Simulation summary

[GGA-PBEsol] UPS [P4/nmm], Sb_S, 25% Sb: unit cell dimension a = 3.849 Å, lattice constant c = 7.707 Å, mean dopant–neighbour distance over the 5 closest atoms = 2.935 Å, atomic volume change ΔΩ/Ω0 = 6.602 %
[GGA-PBEsol] Fe3LiC [Pm-3m]: calculated E_gap = 0.00 eV
[vdW-DF-cx] Bi2STeI2, 2D slab (remark: doubtful): electron affinity = 4.83 eV
[r²SCAN+rVV10] In2Ni (0 1 0) [Fddd], 4.7 Å film: density of electronic states g(E) within roughly 0.2 eV on either side of the Fermi level = 0.665 states/eV per atom
[HSE] Zn11Sr [I41/amd]: density of electronic states g(E) within roughly 0.4 eV on either side of the Fermi level = 0.173 states/eV per atom
[GGA-PBEsol] Ni2SrSi [Pmmn]: density of electronic states g(E) within roughly 0.2 eV on either side of the Fermi level = 0.400 states/eV per atom, isotropic shear modulus μ (Hill approximation) = 32.39 GPa, Young's modulus E in the Hill approximation = 85.25 GPa, ν (Hill average) = 0.316, polycrystalline longitudinal elastic wave velocity vl = 4.731 km/s, speed of sound (shear waves, polycrystal) = 2.454 km/s
[BLYP] fergusonite NbYO4 [C2/c], vanadium-for-Y substitution, 1 in 8 (remark: doubtful): calculated largest spacing between adjacent energy levels near the Fermi level = 1.517 eV; vs experiment: undoped NbYO4 (monoclinic fergusonite, C2/c): band gap 4.55 eV (powder, UV-vis diffuse reflectance)
[GGA-PBEsol] Ga4Ba (1 0 0) [I4/mmm], 6.8 Å film: electron work function = 3.73 eV
[HSE] InAu2Pd (1 0 0) [I-4m2], 6.2 Å film (remark: doubtful: it includes the strain energy of another functional's geometry): surface energy = 1.04 J m-2
[HSE] GeAs2Te4 [R-3m], Sb substituting for As, 1 in 8: calculated largest spacing between adjacent energy levels near the Fermi level = 0.536 eV, calculated energy separation between the highest filled and lowest empty states = 0.536 eV
[vdW-DF-cx] β-TiAl2O5 [Cmcm], Te_Al, 1 in 12: net spin magnetisation per cell = 0.999 Bohr magnetons, largest local spin magnetic moment μ_spin = 0.550 Bohr magnetons
[PET-OMat-S (machine-learned potential)] Ni4Pd3Co2 [C2/m]: lowest zone-centre optic mode frequency (negative when imaginary) = 123.8 cm^-1